indium phosphide, uniaxially strained by +1% along [111]; Vashishta (force field); wavenumber of the lowest-lying optical phonon at the Brillouin zone centre (negative if imaginary) 315.1 1/cm
orthorhombic Sc$_{2}$Mo$_{4}$Al$_{3}$C$_{3}$ (space group #63); DFT (LDA); calculated bandgap energy 0.00 eV
monoclinic Y$_{6}$ScInN$_{8}$ (space group #10); WC; hole effective mass (harmonic mean over directions) 0.430 m0
rhombohedral barium titanate, under biaxial strain of +0.8% in the (0001) plane; DFT (LDA); V/N 12.5 Å3/atom; vs experiment: unstrained BaTiO3 (R3m): volume 12.83 Å³/atom (diffraction)
1T-TiTe2 (space group P-3m1), +3% biaxial strain in the (0001) plane, other dimensions held; DFT (LDA) (remark: without LO-TO splitting); top zone-centre optical mode 259 1/cm
orthorhombic TaNbHfN$_{3}$ (space group #38); WC; calculated bandgap energy 0.00 eV
hexagonal TaW$_{2}$N$_{3}$ (space group #190); MACE-MPA-0 (machine-learned potential); Voigt–Reuss–Hill shear modulus 164.1 GPa; E$_{VRH}$ 437.9 GPa; c$_{11}$ 688.2 GPa; c$_{12}$ 369.5 GPa; c$_{13}$ 270.7 GPa; c$_{33}$ 765.2 GPa
cubic MgIn$_{3}$ (space group #221); DFT-PBEsol; wavenumber of the lowest-lying optical phonon at the Brillouin zone centre (negative if imaginary) 65.79 1/cm
orthorhombic germanium monosulfide; rev-vdW-DF2; calculated bandgap energy 1.08 eV; vs experiment: band gap 1.7 eV (approximate value)
trigonal Ni$_{3}$Pd (space group #164); PET-OMat-S (machine-learned potential); wavenumber of the lowest-lying optical phonon at the Brillouin zone centre (negative if imaginary) 21.02 1/cm
PdNb$_{2}$Te$_{6}$, two-dimensional structure; DFT-r2SCAN; work function Φ 4.86 eV
Pb3SSe2 (space group Immm); DFT-r2SCAN; ΔH$_{f}$ -0.68 eV/atom
SnReS3Se (space group P3m1); rVV10; lattice constant a 3.628 Å; unit-cell edge length c 11.64 Å; mass per unit volume 6.006 g cm⁻³; average distance from each atom to its closest neighbor 2.550 Å; minimum first-shell distance around Sn 2.596 Å; distance from Sn to its farthest first-shell neighbor 2.699 Å
trigonal RhCo$_{2}$Ni (space group #156); DFT-PBE; lattice constant a 2.591 Å; unit-cell edge length c 8.202 Å; mass per unit volume 9.733 g cm⁻³; average distance from each atom to its closest neighbor 2.491 Å
orthorhombic lithium hydrosulfide (space group #26); DFT-r2SCAN; mass per unit volume 1.422 g cm⁻³; average distance from each atom to its closest neighbor 1.721 Å; lattice constant a 6.087 Å; lattice parameter b 3.917 Å; unit-cell edge length c 7.839 Å; shortest interatomic distance involving Li 2.479 Å; vs experiment: a = 6.149, b = 3.938, c = 7.834 Å (diffraction, on the paper's own axes); LiHS (P42/mmc): density 1.38 g/cm³
monoclinic TaNb$_{2}$AsO$_{10}$ (space group #6); DFT-HSE06; calculated bandgap energy 1.77 eV
orthorhombic CdZnGeO$_{4}$ (space group #74), +1.5% equibiaxial strain in (010), other strain components zero; DFT-PBEsol; average distance from each atom to its closest neighbor 1.982 Å; minimum first-shell distance around O 1.891 Å; distance from O to its farthest first-shell neighbor 2.246 Å
Janus SnSSe (space group #156), +1.6% equibiaxial strain in (0001), other strain components zero; GLLB-SC; calculated bandgap energy 1.49 eV; vs experiment: SnSSe (alloy, P-3m1): band gap 1.59 eV (nanostructure, diffuse reflectance)
hexagonal YCo$_{5}$ (space group #191), uniaxially strained by -0.75% along [0001]; DFT-PBEsol; V/N 13.1 Å3/atom; vs experiment: unstrained YCo5 (P6/mmm): volume 13.88 Å³/atom (diffraction)
orthorhombic WMo (space group #67); DFT-PBEsol; D(E) averaged from about 0.2 eV below to about 0.2 eV above E$_{F}$ 0.547 states/eV per atom; mean Fermi speed 7.403 10⁵ m/s
RuPtNi4Si6 (space group I-42m); DFT (LDA); V/N 13.1 Å3/atom
TaMoSe3Te, sheet, -2% biaxial strain in its plane; DFT-r2SCAN; average distance from each atom to its closest neighbor 2.582 Å; thickness d from the bottommost to the topmost atom 3.585 Å; minimum first-shell distance around Se 2.547 Å; distance from Se to its farthest first-shell neighbor 2.578 Å
orthorhombic BaZn$_{2}$ (space group #74), -3% equibiaxial strain in (001), other strain components zero; DFT-PBE; D(E) averaged from about 0.2 eV below to about 0.2 eV above E$_{F}$ 0.666 states/eV per atom
perovskite SrTaNO$_{2}$ (space group #140), +4.5% equibiaxial strain in (100), other strain components zero; DFT-PBEsol; hole effective mass (harmonic mean over directions) 0.386 m0; E$_{strained}$ − E$_{unstrained}$ 70.71 meV/atom; mean in-plane normal stress in the tension-positive convention 17.76 GPa
Ga4Al2PAs5 (space group P3m1); DFT-PBEsol; hole effective mass (harmonic mean over directions) 0.161 m0
monoclinic silica (space group #5), under biaxial strain of +0.75% in the (001) plane; DFT-PBE; m$_{e}$* 0.58 m0; vs experiment: SiO2 (amorphous): electron mass 0.5 m_e (film, tunnelling effective mass, thermally grown thin oxide, Fowler-Nordheim tunnelling)
tungsten; DFT-PBE; V/N 16.1 Å3/atom; vs experiment: volume 15.85 Å³/atom (diffraction)
NbAs (space group I41md); PET-OMAD-S (machine-learned potential); V/N 17.2 Å3/atom; vs experiment: volume 17.39 Å³/atom (diffraction)
cubic Mg$_{2}$TlGa (space group #216); rSCAN (remark: doubtful); mean Fermi speed 9.914 10⁵ m/s
orthorhombic InAlAsSb (space group #25), lattice fixed to that of InGaAsSb; DFT-PBE; average distance from each atom to its closest neighbor 2.623 Å; ⟨d⟩ from the Al site to its 4 NNs 2.620 Å
trigonal TiSiC$_{2}$ (space group #156), under biaxial strain of -1% in the (0001) plane; DFT (LDA) (remark: doubtful); hole effective mass (harmonic mean over directions) 0.721 m0
tetragonal BaCrSb$_{2}$ (space group #139), uniaxially strained by -1.5% along [001]; DFT-PBEsol; net magnetization 0.00 μB/atom